* La2YLuO6 (Pm), -2.4% uniaxial strain along [010]: GGA-PBE unit cell dimension a 6.030 Å, b-axis length 3.765 Å, unit cell dimension c 6.599 Å, crystal density 7.068 g cm⁻³, mean nearest-neighbor separation 2.295 Å, shortest Y–neighbor distance in the first coordination shell 2.219 Å
* rhombohedral ordered Ga₀.₆Al₀.₄As (R3m): PBE+D4 orientationally averaged effective hole mass (harmonic average) 0.135 m₀
* polar orthorhombic zirconia, +3% biaxial strain in the (100) plane, other dimensions held: PET-MAD-S 1.6+D3(BJ) (machine-learned potential) elastic strain energy 30.92 meV atom⁻¹, mean in-plane stress (negative in compression) 14.14 GPa
* AgCuSn2 (Pnnm): GGA-PBE heat of formation 0.0 eV per atom
* Li5Sb (R32): PET-MAD-S 1.6 (machine-learned potential) elastic stiffness coefficient c11 29.24 GPa, elastic stiffness coefficient c12 25.47 GPa, elastic stiffness coefficient c13 11.77 GPa, elastic stiffness coefficient c33 47.33 GPa, elastic stiffness coefficient c44 14.42 GPa
* w-indium nitride, +3% biaxial strain in the (0001) plane, other dimensions held: GFN1-xTB (tight binding) (remark: without LO-TO splitting) top zone-centre optical mode 404 cm-1; vs lab value: InN (F-43m): highest zone-centre phonon 457 cm⁻¹ (film, Raman scattering)
* tetragonal LiCoOsO₄ (P4₁22): PBE+U largest local magnetic moment (spin contribution) 2.520 μB
* wurtzite zinc sulfide, started as wurtzite: SevenNet-l3i5 (machine-learned potential) heat of formation -0.8 eV per atom; vs lab value: ZnS (phase not stated): formation enthalpy -205.98 kJ/mol (298.15 K)
* trigonal GaInAsBi (P3m1), +2% biaxial strain in the (11-20) plane, other dimensions held: LDA mean nearest-neighbor separation 2.587 Å, shortest In–neighbor distance in the first coordination shell 2.660 Å, first-shell In bond distance (max.) 2.923 Å
* cubic NaBiHfTiO₆ (F4̄3m): r²SCAN volume per atom 12 Å³/atom
* W2S3Se (P-6m2), P-6m2 order with 20% unlike pairs: SevenNet-0 (machine-learned potential) (remark: doubtful: it includes the strain energy of another functional's geometry) energy relative to the P3m1 ordering -0.174 meV atom⁻¹
* BiSbSe3 (R3m): LDA volume per atom 26 Å³/atom
* monoclinic ordered Sn₀.₃₁₂₅Ge₀.₀₆₂₅Si₀.₆₂₅ (P2): r²SCAN heat of formation 0.1 eV per atom
* tetragonal BiOBr (P4/nmm), +2.4% biaxial strain in the (001) plane: PBE+D3(BJ) strain perpendicular to the (001) plane -4.073 %
* aktashite (Cu₆Hg₃As₄S₁₂), -1.5% uniaxial strain along [0001]: GGA-PBEsol unit cell dimension a 13.69 Å, unit cell dimension c 9.110 Å, crystal density 5.618 g cm⁻³, mean nearest-neighbor separation 2.294 Å, shortest Hg–neighbor distance in the first coordination shell 2.516 Å, first-shell Hg bond distance (max.) 2.567 Å; vs lab value: unstrained Cu6Hg3As4S12 (aktashite, R3): a = 13.73, c = 9.329 Å, density 5.5 g/cm³ (experimental density)
* trigonal Na₂PbGeO₄ (P3̄m1), at 4 GPa: GGA-PBE volume per atom 16 Å³/atom
* Cd2TeSe (P-4m2), -1.2% biaxial strain in the (110) plane: mBJ computed band-gap energy 1.6 eV
* orthorhombic silica (C222₁), -4.5% biaxial strain in the (100) plane, other dimensions held: r²SCAN electron effective mass m* 0.53 m₀; vs lab value: SiO2 (amorphous): electron mass 0.5 m_e (film, tunnelling effective mass, thermally grown thin oxide, Fowler-Nordheim tunnelling)
* trigonal MgZnAsF (P3m1), at 4 GPa: r2SCAN+SOC computed band-gap energy 0.9 eV
* hexagonal LuCdGe (P6₃mc): r²SCAN computed band-gap energy 0.0 eV
* SiSn (Pmma): RPBE computed band-gap energy 0.0 eV
* Ca2Mg2Fe9O17 (P1): PBE+U heat of formation -2.1 eV per atom
* cubic Li₈S₃O (Pm3̄m), +1.5% biaxial strain in the (001) plane: PBEsol+D3(BJ) computed min. direct gap 2.933 eV
* tetragonal Cs₂CuF₄ (I4/mmm): GGA-PBE heat of formation -2.2 eV per atom